Computed values

| crystal | space group | case | lab value | method | volume [Å³ per atom] |
|---|---|---|---|---|---|
| CF4 phase II | - | at 4 GPa | CF4 (C2/c) at ambient pressure: volume = 13.32 Å³/atom (diffraction) | MACE-MPA-0+D3(BJ) (machine-learned potential) | 12.0 |
| anatase TiO2 | - | biaxially strained by +2% in the (001) plane | unstrained TiO2 (I41/amd): volume = 12.01 Å³/atom (diffraction) | GFN1-xTB (tight binding) | 10.3 |
| In6O | R-3m | - | - | PET-OMAD-S (machine-learned potential) | 30.5 |
| C10H14MgN4O8 | P-1 | at 3 GPa | C10H14MgN4O8 (P-1) at ambient pressure: volume = 9.69 Å³/atom (293 K, diffraction) | PET-MAD-S 1.6+D3(BJ) (machine-learned potential) | 8.0 |
| Mn3Pt | P-4m2 | uniaxial [100] strain of -1.6% | unstrained Mn3Pt (Pm-3m): volume = 14.08 Å³/atom (diffraction) | PBEsol | 12.5 |
| Ti2Ir6B | Fm-3m | - | - | BEEF-vdW | 14.0 |
| In2SiO | I-42d | - | - | r2SCAN | 21.3 |
| SnPb9Si2 | P-4m2 | - | - | PBEsol | 36.6 |